compound	symmetry	system	functional	remark	result	experiment
cubic RuSi2	Fm-3m	-	PBE+SOC	-	theoretical bandgap energy 0.00 eV	-
Ba2MgTe3	P-6	-	DFT (PBE)	-	directionally averaged hole effective mass (harmonic mean) 0.879 m₀	-
hexagonal AlNbSe2Te2	P-6m2	-	r²SCAN+D3(BJ)	-	E_f -0.47 eV/atom	-
orthorhombic GaAl2As3	Imm2	(001) in-plane biaxial strain of +3%, no out-of-plane cell relaxation	PBE+D3(BJ)	-	theoretical minimum direct band gap 0.874 eV	-
rocksalt CrN	-	-	HSE06 hybrid DFT	not the ground state	max. atomic spin moment ms 2.846 μB	ordered moment 2.4 μB (for Cr, in the orthorhombic phase below the Néel point, by neutron diffraction)
chalcopyrite ZnGeAs2	-	-	DFT (PBE)	-	mean atomic volume 23.5 Å³/atom	volume 22.40 Å³/atom (diffraction)
tetragonal ordered Cd0.5Hg0.5Se	P-4m2	-	DFT (PBEsol)	doubtful	c44 20.57 GPa; Poisson's ratio (Voigt–Reuss–Hill average) 0.380; longitudinal wave velocity of the polycrystalline aggregate 3.196 km s⁻¹; polycrystalline transverse sound velocity 1.404 km s⁻¹; Debye temperature ΘD from the average sound velocity 154.3 K	-
orthorhombic Hf3AlN	Cmcm	(001) in-plane biaxial strain of +2.25%, no out-of-plane cell relaxation	DFT (PBE)	-	electronic density of states near the Fermi level (within about 0.2 eV) 0.492 states/eV per atom; elastic strain energy 17.38 meV atom⁻¹; mean in-plane stress σ∥ (positive = tensile) 7.070 GPa	-
orthorhombic BaPbSn2O6	Amm2	-	DFT (PBE)	-	mean atomic volume 14.5 Å³/atom	-
rocksalt ZrN	Fm-3m	-	DFT-LDA	-	calculated density 7.516 g/cc; average nearest-neighbour interatomic distance 2.265 Å; a-axis length 4.531 Å; mean bond length between the Zr site and its 6 nearest neighbours 2.265 Å	density 7.35 g/cm³ (theoretical full density), a = 4.61 Å (rock salt)
SnCdSe2	P4/mmm	-2.4% uniaxial strain along [001]	DFT (PBEsol)	doubtful	⟨vF⟩ 6.896 10⁵ m/s	-
orthorhombic SnGe2SiO8	Immm	uniaxially strained by +4.5% along [001], zero transverse strain	SevenNet-0 (machine-learned potential)	-	elastic strain energy 20.65 meV atom⁻¹; longitudinal stress in uniaxial tension (+) or compression (−) 13.61 GPa	-
rhombohedral Ga3Al4As7	R3m	R3m configuration, 14% heteroatomic pairs	WC	doubtful: it includes the strain energy of another functional's geometry	E_f -0.39 eV/atom	-
rhombohedral ordered Sn0.75Si0.25O2	R-3	+1% (0001) biaxial strain	optB88-vdW	-	effective mass of electrons 0.12 m₀	-
trigonal InAl2P2Sb	P3m1	-	r²SCAN+D3(BJ)-ATM	doubtful	effective mass of electrons 0.15 m₀	-
rhombohedral Ag2TiWO6	R3	under 6 GPa	PW91	-	theoretical minimum direct band gap 2.071 eV	-
tetragonal In2GaAlN4	I-4	-	r2SCAN meta-GGA	-	a-axis length 4.743 Å; cell length c 9.278 Å; calculated density 6.083 g/cc; average nearest-neighbour interatomic distance 1.971 Å	-
tetragonal Ba3TiO5	I4/mcm	-	DFT-LDA	without LO-TO splitting	ω_max(Γ) 776 cm-1	-
tetragonal ordered Ge0.5Si0.5O2	I41md	uniaxially strained by +2.25% along [001], zero transverse strain	PET-OMat-S (machine-learned potential)	-	elastic strain energy 7.783 meV atom⁻¹; longitudinal stress in uniaxial tension (+) or compression (−) 12.14 GPa	-
zincblende AlP	-	-	GFN1-xTB (tight binding)	-	mean atomic volume 21.5 Å³/atom	-
NiSi	Pmmn	-3% uniaxial strain along [001]	r2SCAN meta-GGA	-	mean atomic volume 11.2 Å³/atom	unstrained NiSi (Pnma): volume 12.10 Å³/atom (diffraction)
monoclinic CoAu2CuSn4	P2/m	-	r2SCAN meta-GGA	-	theoretical bandgap energy 0.00 eV	-
GaAl5P3As3	Cm	-	PET-MAD-S 1.6 (machine-learned potential)	-	Debye temperature ΘD from the average sound velocity 427.0 K	-
orthorhombic InTlTe	Pnma	-	DFT (PBEsol)	-	E_f -0.16 eV/atom	-